Calculated properties

| crystal | space group | case | functional | remark | result | measured |
|---|---|---|---|---|---|---|
| Ti3Cu2O | No. 213 | - | vdW-DF-cx | doubtful: it includes the strain energy of another functional's geometry | formation energy -1.06 eV per atom | - |
| Hf8Sn | No. 139 | (100)-oriented surface, 9.5 Å film | HISS | - | calculated band gap 0.00 eV | - |
| V2O5 | No. 43 | N on the O site (site 1 of 3), 10% N | HSE06 | - | calculated widest gap near the Fermi level 2.193 eV; calculated gap between filled and empty levels 2.193 eV; net spin moment of the cell 1 μB; largest spin moment on one atom 0.658 μB | undoped V2O5 (orthorhombic layered (Pmmn)): optical gap 2.38 eV (optical reflectance) |
| Mg3La4Y | No. 123 | Sr on the Y site, 1 in 4 | PBEsol | - | substitution energy 0.43 eV | - |